Computed values

NbW3 in Immm by LAK => calculated band gap 0.00 eV
tetragonal ZrTiZn in P4/nmm, at the lattice parameters of ZrTiCu by HSE06 => calculated band gap 0.00 eV
W2MoS3Se3 in Cm by DD-RSH-CAM+SOC => calculated band gap 1.38 eV
orthorhombic ZnCdAt₄ in P222₁, strained +5.4% in shear between [010] and [001] by HSEsol => calculated band gap 2.52 eV
D019 YAl₃ by rSCAN => calculated band gap 0.00 eV
ErPdCu4 in F-43m by mBEEF => calculated band gap 0.00 eV
tetragonal Mg₂Pt₅Cu in I4/mmm by rVV10 => calculated band gap 0.00 eV
HfZrO4 in P-4m2, at 10 GPa by PBEsol => calculated band gap 4.15 eV
tetragonal BaO₂, -3% [100] uniaxial strain by r2SCAN => calculated band gap 2.72 eV
tetragonal SiPtO₄ in I4₁md by LDA => calculated band gap 1.31 eV
PtS in P42/mmc, -0.8% biaxial strain in the (110) plane by HSE06 => calculated band gap 1.74 eV; vs expt.: unstrained PtS (P42/mmc): optical gap 0.8 eV (298 K)
tetragonal BaMgBiF in P4/nmm by HSE06 => calculated band gap 1.54 eV; vs expt.: band gap 0.9 eV (LaOAgS-type (1111) tetragonal, powder, diffuse reflectance)
Al4P3Sb in Amm2 by LC-ωPBE => calculated band gap 5.27 eV
orthorhombic Ge₂Sn₃Si₂C in Amm2 by HSE06 => calculated band gap 0.00 eV
Ta3NbAs4 in C2 by PBEsol+DMFT => calculated band gap 0.00 eV
CrRu2Pb in R-3m by optB86b-vdW => calculated band gap 0.00 eV